DFT results

We ran DFT-r2SCAN on C40 MoSi2 (under biaxial strain of +2.4% in the (10-10) plane) and found that its volume is 14 Å³ per atom. Experimentally, unstrained MoSi2 (I4/mmm) has a volume of 13.42 Å³/atom (diffraction).
We ran MACE-MPA-0 (machine-learned potential) on orthorhombic TaMoCo2 (Pmmm) and found that its energy of formation is 0.0 eV per atom.
We ran MACE-MPA-0+D3(BJ) (machine-learned potential) on rhombohedral K5AuP2 (R-3m) and found that its lowest optical phonon at the zone centre (negative if imaginary) is 54.40 cm⁻¹.
We ran HSE06+D3(BJ) on monoclinic Hf2SnS4Se2 (Cm) and found that its energy of formation is -1.3 eV per atom.
We ran MVS on orthorhombic BaMgZnSe3 (Cmcm) and found that its mean electron mass is 0.42 electron masses.
When orthorhombic Rb2PdOSe (Imm2) (+5.4% shear, axes [010] and [001]) is calculated with DFT-r2SCAN, the lowest optical phonon at the zone centre (negative if imaginary) is 50.05 cm⁻¹.
We ran r2SCANh+SOC on rhombohedral MgGa2HfO6 (R3) and found that its calculated smallest direct gap is 5.306 eV.
When rhombohedral TiRuCN (R-3m) is calculated with PET-OMAD-S (machine-learned potential), the volume is 10 Å³ per atom.
When trigonal CdZn5S4Se2 (P3m1) (+2.25% shear, axes [11-20] and [1-100]) is calculated with PET-MAD-S 1.6 (machine-learned potential) (remark: without LO-TO splitting), the top optical phonon is 334 cm⁻¹.
When SnSi5C6 (P3m1) is calculated with TASK, the hole mass (harmonic mean over directions) is 0.585 m_e.
We ran DFT-PBEsol on YGaN2 (P-4m2) and found that its mean electron mass is 0.22 electron masses.
When RbRhSe2 (R3m) is calculated with DFT-r2SCAN, the density is 5.937 g/cm³, the mean distance to the nearest neighbour is 2.739 Å, the lattice constant a is 3.866 Å, the lattice constant c is 22.45 Å and the mean distance from the Rb site to its 16 nearest neighbours is 3.761 Å.